According to HSE, ordered Mg₀.₇₅Cd₀.₂₅Se (space group P4̄m2, no. 115) has a computed band gap of 2.9 eV. According to evGW0@PBEsol, Ga₂AlAs₃ (space group Cmc2₁, no. 36) has a computed band gap of 1.6 eV. At the rVV10 level, In₄SSe₃Te₂ (space group R3m, no. 160) shows a computed band gap of 0.0 eV. At the BEEF-vdW level, In2Ga4AlSb7 (space group Imm2) shows a computed band gap of 0.0 eV. According to PBE0, Sr₂SiGeO₆ (space group P2₁, no. 4) has a computed band gap of 6.5 eV. According to HSE, Ga₃AlPAs₃ (space group Pmm2, no. 25) (-0.75% uniaxial strain along [010]) has a computed band gap of 1.9 eV. According to DFT-LDA, Pd₂Fe₇ (space group P3̄1m, no. 162) has a computed band gap of 0.0 eV. Experiment gives ZrGeTe (P4/nmm) a band gap of 0 eV (tetragonal ZrSiS-type (PbFCl-type), metallic, no gap). According to PBEsol+SOC, ZrGeTe (space group P4/nmm) has a computed band gap of 0.0 eV. At the GW (G₀W₀@HSE06) level, ordered Mg₀.₅Cd₀.₅S (space group R3m, no. 160) (+1% uniaxial strain along [0001], other dimensions held) shows a computed band gap of 3.5 eV. Measurements on Ga2S3 (monoclinic, Cc) find a band gap of 3.05 eV (single crystal, 300 K, thermoreflectance). According to r2SCAN+D3(BJ)-ATM, Ga2S3 (space group Cmc21) has a computed band gap of 2.1 eV. At the GGA-PBEsol level, HfIr2Ga (space group I4/mmm) (-1.6% biaxial strain in the (001) plane) shows a computed band gap of 0.0 eV. According to HSE, Sc₃Ir₂Ni (space group Cmmm, no. 65) has a computed band gap of 0.0 eV. According to HSE, Sc₂AlN₃ (space group Immm, no. 71) (-1.5% uniaxial strain along [001], other dimensions held) has a computed band gap of 1.6 eV. According to HSE12, Al₃Ga₂PAs₄ (space group Imm2, no. 44) (at 2 GPa) has a computed band gap of 2.2 eV. According to GGA-PBEsol, NbWS2Te2 (space group P-6m2) has a computed band gap of 0.0 eV. According to HSE, Pd₃Zn (space group Pm3̄m, no. 221) (+1.5% biaxial strain in the (001) plane, other dimensions held) has a computed band gap of 0.0 eV. According to GGA-PBEsol, PtGeTe (space group P2₁3, no. 198) has a computed band gap of 0.3 eV. According to r²SCAN, EuScZn₄ (space group Pmmm, no. 47) has a computed band gap of 0.0 eV. At the HSE03 level, fluorite-type nickel disilicide shows a computed band gap of 0.0 eV. Measurements on unstrained BeO (wurtzite, P63mc) find a band gap of 10.6 eV. According to DFT-LDA, wurtzite beryllium oxide (space group P6₃mc, no. 186) (+1% biaxial strain in the (10-10) plane) has a computed band gap of 7.7 eV. According to HSE, Mg2SeS (space group P-4m2) (1 + 1 superlattice) has a computed band gap of 3.9 eV. According to HSE, Zr₂Co₂Ag (space group C2/m, no. 12) (remark: doubtful: it relaxed to a cell whose proportions differ from the given one's by over 8%) has a computed band gap of 0.0 eV. According to HSE, TiMoC (space group Cm, no. 8) has a computed band gap of 0.0 eV. At the r2SCAN+rVV10 level, NbMoSeTe₃ (space group P3m1, no. 156) (-3% biaxial strain in the (0001) plane) shows a computed band gap of 0.0 eV.